CrNiAs (space group P-62m)
functional: r²SCAN
shear elastic modulus: 67.7 GPa
Young's modulus E: 175 GPa
Poisson's ratio (μ): 0.29
D_calc: 7.62 g/cm^3
bulk modulus B: 138 GPa
elastic anisotropy index Aᵁ: 0.05

MgO3Ti (space group P-1)
functional: r²SCAN
shear elastic modulus: 33.5 GPa
Young's modulus E: 87.4 GPa
Poisson's ratio (μ): 0.31
D_calc: 2.81 g/cm^3
bulk modulus B: 66.1 GPa
elastic anisotropy index Aᵁ: 2.4
measured: MgO3Ti (R-3): bulk modulus 161 GPa (single crystal, high-pressure single-crystal X-ray diffraction); MgO3Ti (hexagonal, R-3): density 3.85 g/cm³ (298 K)

Al6CaCu6 (space group Immm)
functional: r²SCAN
shear elastic modulus: 77.8 GPa
Young's modulus E: 190 GPa
Poisson's ratio (μ): 0.22
D_calc: 5.19 g/cm^3
bulk modulus B: 113 GPa
elastic anisotropy index Aᵁ: 0.16

Ag3F12KNa4 (space group Im-3)
functional: r²SCAN
shear elastic modulus: 17.9 GPa
Young's modulus E: 47.3 GPa
Poisson's ratio (μ): 0.32
D_calc: 4.06 g/cm^3
bulk modulus B: 44.4 GPa
elastic anisotropy index Aᵁ: 0.00

Ni5Te4 (space group I4/m)
functional: r²SCAN
shear elastic modulus: 24.5 GPa
Young's modulus E: 66.0 GPa
Poisson's ratio (μ): 0.35
D_calc: 8.15 g/cm^3
bulk modulus B: 71.7 GPa
elastic anisotropy index Aᵁ: 1.0

O9Pb3TiZr2 (space group Cm)
functional: r²SCAN
shear elastic modulus: 47.7 GPa
Young's modulus E: 127 GPa
Poisson's ratio (μ): 0.33
D_calc: 7.86 g/cm^3
bulk modulus B: 119 GPa
elastic anisotropy index Aᵁ: 1.8

In3Se4 (space group C2/m)
functional: r2SCAN+rVV10
shear elastic modulus: 20.7 GPa
Young's modulus E: 54.3 GPa
Poisson's ratio (μ): 0.31
D_calc: 6.06 g/cm^3
bulk modulus B: 48.0 GPa
elastic anisotropy index Aᵁ: 0.41

CoGa5Sc3 (space group P-62m)
functional: r²SCAN
shear elastic modulus: 72.1 GPa
Young's modulus E: 176 GPa
Poisson's ratio (μ): 0.22
D_calc: 6.00 g/cm^3
bulk modulus B: 104 GPa
elastic anisotropy index Aᵁ: 0.21

CdZn4Te4Se (space group Imm2)
functional: r2SCAN+rVV10
shear elastic modulus: 22.9 GPa
Young's modulus E: 59.9 GPa
Poisson's ratio (μ): 0.31
D_calc: 5.69 g/cm^3
bulk modulus B: 52.6 GPa
elastic anisotropy index Aᵁ: 0.78

La2RhTe (space group R-3m)
functional: r2SCAN+rVV10
shear elastic modulus: 27.2 GPa
Young's modulus E: 71.6 GPa
Poisson's ratio (μ): 0.32
D_calc: 7.07 g/cm^3
bulk modulus B: 65.5 GPa
elastic anisotropy index Aᵁ: 0.41

C8H17BrN2 (space group P21)
functional: r2SCAN+rVV10
shear elastic modulus: 4.6 GPa
Young's modulus E: 12.4 GPa
Poisson's ratio (μ): 0.34
D_calc: 1.58 g/cm^3
bulk modulus B: 12.9 GPa
elastic anisotropy index Aᵁ: 0.59

Zr3NiRh2Ga3 (space group P-62m)
functional: r²SCAN
shear elastic modulus: 62.8 GPa
Young's modulus E: 166 GPa
Poisson's ratio (μ): 0.33
D_calc: 8.37 g/cm^3
bulk modulus B: 159 GPa
elastic anisotropy index Aᵁ: 0.95

Ba2F6Mn (space group I4/mmm)
functional: r2SCAN+U
shear elastic modulus: 25.1 GPa
Young's modulus E: 66.2 GPa
Poisson's ratio (μ): 0.32
D_calc: 5.18 g/cm^3
bulk modulus B: 58.3 GPa
elastic anisotropy index Aᵁ: 1.1

Ag2Se (space group P4/nmm)
functional: r2SCAN+rVV10
shear elastic modulus: 12.9 GPa
Young's modulus E: 34.2 GPa
Poisson's ratio (μ): 0.33
D_calc: 7.02 g/cm^3
bulk modulus B: 31.5 GPa
elastic anisotropy index Aᵁ: 2.9
measured: Ag2Se (P212121): density 8 g/cm³

WNi4Ru (space group Cmmm)
functional: r²SCAN
shear elastic modulus: 118 GPa
Young's modulus E: 307 GPa
Poisson's ratio (μ): 0.30
D_calc: 12.2 g/cm^3
bulk modulus B: 260 GPa
elastic anisotropy index Aᵁ: 0.70

FeSbTe (space group P2_1/c)
functional: r²SCAN
shear elastic modulus: 63.2 GPa
Young's modulus E: 147 GPa
Poisson's ratio (μ): 0.16
D_calc: 7.91 g/cm^3
bulk modulus B: 68.3 GPa
elastic anisotropy index Aᵁ: 1.1
measured: density 7.97 g/cm³ (arsenopyrite type, 298 K, X-ray density)

Ge3Ti5 (space group P6_3/mcm)
functional: r²SCAN
shear elastic modulus: 88.5 GPa
Young's modulus E: 219 GPa
Poisson's ratio (μ): 0.24
D_calc: 5.92 g/cm^3
bulk modulus B: 139 GPa
elastic anisotropy index Aᵁ: 0.15

MgN2Zr (space group Pnma)
functional: r²SCAN
shear elastic modulus: 75.3 GPa
Young's modulus E: 195 GPa
Poisson's ratio (μ): 0.30
D_calc: 4.49 g/cm^3
bulk modulus B: 159 GPa
elastic anisotropy index Aᵁ: 2.1

Ba2GaMoO6 (space group I4/mmm)
functional: r2SCAN+U
shear elastic modulus: 85.4 GPa
Young's modulus E: 218 GPa
Poisson's ratio (μ): 0.28
D_calc: 6.87 g/cm^3
bulk modulus B: 163 GPa
elastic anisotropy index Aᵁ: 0.30

Bi3NbO9Ti (space group P2_1)
functional: r²SCAN
shear elastic modulus: 53.6 GPa
Young's modulus E: 130 GPa
Poisson's ratio (μ): 0.21
D_calc: 8.11 g/cm^3
bulk modulus B: 73.2 GPa
elastic anisotropy index Aᵁ: 0.41

Bi2SnZn (space group I-42d)
functional: r2SCAN+rVV10
shear elastic modulus: 19.2 GPa
Young's modulus E: 50.0 GPa
Poisson's ratio (μ): 0.30
D_calc: 7.34 g/cm^3
bulk modulus B: 42.2 GPa
elastic anisotropy index Aᵁ: 0.73

F6HgZr (space group Fm-3m)
functional: r²SCAN
shear elastic modulus: 14.2 GPa
Young's modulus E: 39.9 GPa
Poisson's ratio (μ): 0.41
D_calc: 4.23 g/cm^3
bulk modulus B: 71.0 GPa
elastic anisotropy index Aᵁ: 11

IrSe4Ti (space group C2/m)
functional: r2SCAN+rVV10
shear elastic modulus: 20.1 GPa
Young's modulus E: 51.7 GPa
Poisson's ratio (μ): 0.29
D_calc: 7.25 g/cm^3
bulk modulus B: 33.9 GPa
elastic anisotropy index Aᵁ: 2.9

EuKNaNbO5 (space group P4/nmm)
functional: r²SCAN
shear elastic modulus: 41.4 GPa
Young's modulus E: 107 GPa
Poisson's ratio (μ): 0.29
D_calc: 4.85 g/cm^3
bulk modulus B: 81.2 GPa
elastic anisotropy index Aᵁ: 0.67

OSi3Ti5 (space group P6_3/mcm)
functional: r²SCAN
shear elastic modulus: 126 GPa
Young's modulus E: 304 GPa
Poisson's ratio (μ): 0.21
D_calc: 4.64 g/cm^3
bulk modulus B: 173 GPa
elastic anisotropy index Aᵁ: 0.02

MoNb5Ru2 (space group I4/mmm)
functional: r²SCAN
shear elastic modulus: 93.0 GPa
Young's modulus E: 246 GPa
Poisson's ratio (μ): 0.32
D_calc: 9.63 g/cm^3
bulk modulus B: 228 GPa
elastic anisotropy index Aᵁ: 0.55

GePt2V (space group Pmma)
functional: r²SCAN
shear elastic modulus: 74.7 GPa
Young's modulus E: 197 GPa
Poisson's ratio (μ): 0.32
D_calc: 13.8 g/cm^3
bulk modulus B: 178 GPa
elastic anisotropy index Aᵁ: 0.35

MnNiSi2Zr (space group I-4m2)
functional: r²SCAN
shear elastic modulus: 78.5 GPa
Young's modulus E: 200 GPa
Poisson's ratio (μ): 0.27
D_calc: 6.08 g/cm^3
bulk modulus B: 146 GPa
elastic anisotropy index Aᵁ: 0.08

Sc3Cu2Al (space group P4/mmm)
functional: r²SCAN
shear elastic modulus: 47.3 GPa
Young's modulus E: 121 GPa
Poisson's ratio (μ): 0.28
D_calc: 4.50 g/cm^3
bulk modulus B: 90.5 GPa
elastic anisotropy index Aᵁ: 0.93

BaMg3Ga2 (space group C2/m)
functional: r²SCAN
shear elastic modulus: 24.3 GPa
Young's modulus E: 60.3 GPa
Poisson's ratio (μ): 0.24
D_calc: 3.78 g/cm^3
bulk modulus B: 39.3 GPa
elastic anisotropy index Aᵁ: 0.79

LaRuSrY2 (space group P4/mmm)
functional: r²SCAN
shear elastic modulus: 20.5 GPa
Young's modulus E: 52.9 GPa
Poisson's ratio (μ): 0.29
D_calc: 4.84 g/cm^3
bulk modulus B: 42.3 GPa
elastic anisotropy index Aᵁ: 0.06

AlSr4Zn (space group P4/mmm)
functional: r²SCAN
shear elastic modulus: 13.5 GPa
Young's modulus E: 33.0 GPa
Poisson's ratio (μ): 0.22
D_calc: 3.21 g/cm^3
bulk modulus B: 19.3 GPa
elastic anisotropy index Aᵁ: 0.24